Computed values

PBE gives trigonal Ga2 N1 Sb1 (P3m1) (at the lattice parameters of Ga₂NAs) (remark: doubtful) an average DOS within approximately ±0.2 eV of the Fermi level of 0.232 states/eV per atom.
WC gives orthorhombic Co1 Fe1 Mn1 Ni1 (Pmm2) a magnetization M of 0.89 μB per atom. In the lab, Co1 Fe1 Mn1 Ni1 (fcc, Fm-3m) shows a saturation moment per atom of 0.19 μB (as-cast, not at 0 K).
PET-OMat-S+D3(BJ) (machine-learned potential) gives Li8GeO6 (R-3) (-0.8% biaxial strain in the (0001) plane) an energy relative to the unstrained structure of 0.786 meV/atom and a ⟨σ∥⟩ (tension positive) of -2.054 GPa.
PBEsol gives rock-salt titanium(III) nitride (Fm3̄m) a V/N of 9.3 Å³ per atom. In experiments on it, the volume is 9.49 Å³/atom (diffraction).
LDA predicts that ReMn5Pt2 (P4/mmm) (-1.5% biaxial strain in the (001) plane) has an average DOS within approximately ±0.2 eV of the Fermi level of 0.755 states/eV per atom, a spin polarization around the Fermi energy of -10.17 % and a largest single-site spin moment (m_max) of 2.735 μB.
GFN1-xTB (tight binding) predicts that rock-salt germanium carbide (Fm3̄m) has an average DOS within approximately ±0.2 eV of the Fermi level of 0.468 states/eV per atom, an avg. Fermi velocity vF of 5.406 10⁵ m/s and a total energy with respect to the P63/mmc structure of 812.9 meV/atom.
PBE gives monoclinic Ag1 Al1 Mo12 Pt2 (P2/m) (-3% isotropic strain within the (010) plane) a maximum first-shell Al–neighbour separation r_max of 2.820 Å and a relative change in the (010) interplanar spacing of 2.019 %.
GW (G0W0 from PBE) gives wurtzite magnesium monoxide (P6₃mc) a computed minimum direct band gap of 5.665 eV. Experiment gives MgO (Fm-3m) a band gap of 7.8 eV (direct).
PBE gives monoclinic Ge3 Si13 (Cm) (+2% [100] uniaxial strain) a V/N of 21.4 Å³ per atom.
PBEsol gives a 2D sheet of Hf1 Se2 Te1 an average DOS within approximately ±0.2 eV of the Fermi level of 0.117 states/eV per atom.
r2SCAN gives rhombohedral B4 In1 N5 (R3m) (at the lattice parameters of GaB₄N₅) a computed minimum direct band gap of 0.194 eV.
PBE gives monoclinic Al1 N4 Sc2 Y1 (C2/m) (+2% equibiaxial strain in (100), other strain components zero) an energy relative to the unstrained structure of 12.36 meV/atom and a ⟨σ∥⟩ (tension positive) of 8.264 GPa.
PBEsol gives monoclinic Ni1 Pd1 Si2 (P2₁/m) (+1% equibiaxial strain in (001), other strain components zero) an average DOS within approximately ±0.2 eV of the Fermi level of 0.325 states/eV per atom, an energy relative to the unstrained structure of 3.110 meV/atom and a ⟨σ∥⟩ (tension positive) of 3.791 GPa.
PET-OMat-S (machine-learned potential) predicts that RuFe2Pt (P4/mmm) (+0.8% uniaxial strain along [110]) has a V/N of 13.2 Å³ per atom.
PET-OMAD-S (machine-learned potential) gives trigonal titanium(IV) oxide (TiO₂) (P3₂21) (+1.6% isotropic strain within the (0001) plane) a minimum optical phonon frequency ω_min at the Γ point (imaginary modes negative) of 67.60 cm⁻¹.
PET-OMat-S (machine-learned potential) gives hexagonal Cu3 Sn1 (P6₃/mmc) (-1% isotropic strain within the (0001) plane) a V/N of 14.3 Å³ per atom. In the lab, unstrained Cu3 Sn1 (Cmcm) shows a volume of 14.29 Å³/atom (293 K, diffraction).